Computed values

Crystal	Space group	System	Functional	Remark	Result	experimental value
Ti4FeCo5Ga2	#38	-	DFT (PBE)	-	cell volume per atom 13.0 Å³/atom	-
ordered Cd0.25Mg0.75Se0.25Te0.25S0.5	#25	-	DFT (PBEsol)	-	average distance between S and its 4 nearest neighbours 2.498 angstrom	-
antifluorite Na2Se(110) surface	-	4.8 Å thick film	HSE06@PBE	-	electron affinity (EA) 2.10 eV	-
CoNi3Pd4	R-3m	-	EAM (force field)	-	bulk modulus B 164 GPa	-
beta-SiC	-	neutral C monovacancy, 54 atoms per supercell	PBE+D2	doubtful	net spin magnetic moment per cell 0.004 μ_B	-
thiospinel CuTi2S4	-	-	DFT-LDA	doubtful	electronic density of states near the Fermi level (within about 0.4 eV) 0.459 states/eV per atom	-
LiBiCl4	C2/m	sheet, 1 layer	HSE06 hybrid DFT	-	computed energy band gap 3.84 eV	-
CoNiSi2	Pmm2	-	DFT (PBEsol)	-	cell volume per atom 11.1 Å³/atom	-
Ga2Ta3	#127	-	DFT (PBEsol)	-	formation energy from the elements -0.32 eV atom⁻¹	-
B1 InN(110) surface	-	11.5 Å thick film	optB86b-vdW	doubtful: it includes the strain energy of another functional's geometry	surface formation energy 1.76 J/m^2	-
MgPbSSe(11-20) surface	#160	6.1 Å thick film	DFT (PBE)	-	electron affinity (EA) 3.76 eV	-
SnSi2Ge3	#156	P-on-Ge substitution (next to 1 Ge and 3 Sn), 1-in-12 replacement	AM05	doubtful	electronic density of states near the Fermi level (within about 0.4 eV) 0.170 states/eV per atom	-
LuNi2B2C	#139	Fe-on-Ni substitution, 25% Fe doping	DFT (PBE)	-	length of lattice vector a 3.480 angstrom; unit cell dimension c 10.50 angstrom; mean dopant-site bond length (CN = 4) 2.005 angstrom; ΔV_atom/V_atom -0.170 %	-
M'-YTaO4(010) surface	#13	16.6 Å thick film	DFT-LDA	-	computed energy band gap 3.98 eV	YTaO4 (P2/c): optical gap 5.1 eV (at an unstated temperature, from absorption and luminescence, on a powder)
Ga6PN5	#157	-	r2SCAN meta-GGA	-	HV (empirical estimate) 14.77 GPa; isotropic aggregate VP 7.232 km/s; polycrystalline shear wave velocity 4.143 km/s; Debye characteristic temperature from elastic data 588.7 K	-
In2Al3Sb2As3	Cm	Te substituting for Sb (next to 1 Al and 3 In), 1 in 6	DFT (PBEsol)	doubtful	substitution energy -0.03 eV	-